DFT results

[HSE06] Ti3Se [Cmcm]: volume = 16.0 Å³ per atom
[MACE-MPA-0 (machine-learned potential)] HfTi2GeO8 [Cmm2]: volume = 10.9 Å³ per atom
[r2SCAN+D3(BJ)-ATM] cubic O3RaTi [Pm-3m]: volume = 13.2 Å³ per atom
[MACE-MPA-0 (machine-learned potential)] ScGaAl2N4 [P-42m]: volume = 11.8 Å³ per atom
[r2SCAN] orthorhombic Al2In2P3Sb [Pmm2]: volume = 25.0 Å³ per atom
[PBEsol] trigonal Cr2Ni9W [P-3m1]: volume = 11.1 Å³ per atom
[PBEsol] tetragonal AlIr2YZr [I-4m2], +2.4% uniaxial strain along [001]: volume = 19.6 Å³ per atom
[HSE06] hexagonal SnTi2 [P6_3/mmc], at 12 GPa: volume = 16.6 Å³ per atom; vs expt.: SnTi2 (P63/mmc) at ambient pressure: volume = 17.81 Å³/atom (diffraction)
[r2SCAN] monoclinic H2KN [Cm]: volume = 13.7 Å³ per atom; vs expt.: H2KN (P21/m): volume = 13.86 Å³/atom (diffraction)
[LDA] trigonal Cd2SSe3Zn2 [P3m1]: volume = 23.5 Å³ per atom
[HSE06] trigonal Au2Pt [P-3m1]: volume = 16.6 Å³ per atom
[r2SCAN] tetragonal CuMg2Sc2 [I4/mmm], -1.5% uniaxial strain along [100]: volume = 20.6 Å³ per atom
[PET-MAD-S 1.6 (machine-learned potential)] trigonal Hf3Pt2 [P-3m1]: volume = 20.8 Å³ per atom
[PET-OMat-S+D3(BJ) (machine-learned potential)] rhombohedral HgSe2Te3Zn4 [R3m], -1.2% uniaxial strain along [11-20]: volume = 27.1 Å³ per atom
[HISS] tetragonal LaPt2ScZn [I-4m2]: volume = 20.9 Å³ per atom
[PBEsol] orthorhombic CsCuSe [Cmcm], -1.2% uniaxial strain along [100]: volume = 35.0 Å³ per atom
[BEEF-vdW] orthorhombic Cu6In3Nb2Ta [Cmmm]: volume = 16.3 Å³ per atom
[GFN1-xTB (tight binding)] triclinic BrCl2Cu2HgI [P1]: volume = 28.3 Å³ per atom
[r2SCAN] tetragonal GeO4Zr [I4_1/a]: volume = 10.5 Å³ per atom; vs expt.: volume = 10.41 Å³/atom (diffraction)
[LDA] h-BN, +1.2% uniaxial strain along [1-100]: volume = 8.5 Å³ per atom; vs expt.: unstrained BN (P63/mmc): volume = 9.04 Å³/atom (diffraction)
[PET-OMat-S (machine-learned potential)] Nowotny–Juza AsLiZn: volume = 17.7 Å³ per atom
[PBEsol] rhombohedral ORb2 [R-3m]: volume = 31.5 Å³ per atom; vs expt.: ORb2 (Fm-3m): volume = 25.52 Å³/atom (diffraction)
[PET-OMAD-S (machine-learned potential)] ZrTiPt2Si2 [P-4m2]: volume = 17.6 Å³ per atom
[MACE-MPA-0 (machine-learned potential)] hexagonal InSe2V [P-6m2]: volume = 22.7 Å³ per atom